DFT results

trigonal Al₂O₈Si₂Sr in P3̄c1, no. 165 was studied in r2SCAN meta-GGA, where its bulk modulus equals 96 GPa. In experiments on Al2O8Si2Sr (monoclinic feldspar, C2/c), the bulk modulus is 84 GPa (single crystal, single-crystal XRD in diamond-anvil cell). Within r2SCAN meta-GGA, B2 HgLi is found to have a bulk modulus of 36 GPa. tetragonal AuNb₂V in P4/mmm, no. 123 was studied in r2SCAN meta-GGA, where its bulk modulus equals 185 GPa. Within r2SCAN meta-GGA, La2Co2Si in C2/c is found to have a bulk modulus of 77 GPa. Within r2SCAN meta-GGA, trigonal Al₃La₉O₂ in P3̄m1, no. 164 is found to have a bulk modulus of 50 GPa. orthorhombic Ag₃CaGa₂ in Cmmm, no. 65 was studied in r2SCAN meta-GGA, where its bulk modulus equals 76 GPa. Within r2SCAN+rVV10, tetragonal CrCu₂Te₄ in I4̄2m, no. 121 is found to have a bulk modulus of 26 GPa. Within r2SCAN meta-GGA, Tutton salt Cs₂Mg(SO₄)₂·6H₂O is found to have a bulk modulus of 26 GPa.